Ta5C3As2 (R-3m); DFT (PBEsol); volume 13.3 Å³/atom
C6H6S6 (P2_1/c), +2.4% uniaxial deformation along [010]; rVV10; volume 13.4 Å³/atom; vs lab value: unstrained C6H6S6 (P21/c): volume = 13.81 Å³/atom (293 K, diffraction)
Hf3Zr3PtPd (R3); r2SCAN+rVV10; volume 19.7 Å³/atom
D019 Fe3Ge (P6_3/mmc); MS2; volume 11.7 Å³/atom; vs lab value: volume = 12.21 Å³/atom (diffraction)
NbSn4S6Se4 (P3m1); optB88-vdW; volume 24.3 Å³/atom
Sb3Te4 (P6_3/m); hybrid DFT (HSE06); volume 34.4 Å³/atom
MgZn2InGaO6 (Pm), +1% biaxial strain in the (001) plane; PET-OMat-S (machine-learned potential); volume 12.5 Å³/atom
Sc2Ti2BiSb (I4mm); SG4; volume 20.9 Å³/atom
half-Heusler ErNiSb, +2% isotropic strain within the (110) plane; hybrid DFT (HSE06); volume 21.2 Å³/atom; vs lab value: unstrained ErNiSb (F-43m): volume = 20.55 Å³/atom (diffraction)
Pb3Zn3S4Te2 (P3m1); WC; volume 27.6 Å³/atom
Ca2Pb3O8 (C2/m); SevenNet-l3i5 (machine-learned potential); volume 15.9 Å³/atom
VNiSi (Pnma); DFT (PBEsol); volume 11.9 Å³/atom
ordered TiS1.5Se0.5 (P3m1); r2SCAN+D3(BJ); volume 19.5 Å³/atom
ordered Rh3Al2.5Ga1.5 (Pm); DFT (PBEsol); volume 14.6 Å³/atom
MgTiAg4 (Cmmm), +0.75% uniaxial strain along [100]; MACE-MPA-0 (machine-learned potential); volume 18.0 Å³/atom
BT2 (BaTi2O5) (C2/m), under 12 GPa; rigid-ion Morse (force field); volume 12.2 Å³/atom; vs lab value: BaTi2O5 (C2/m) at ambient pressure: volume = 12.68 Å³/atom (diffraction)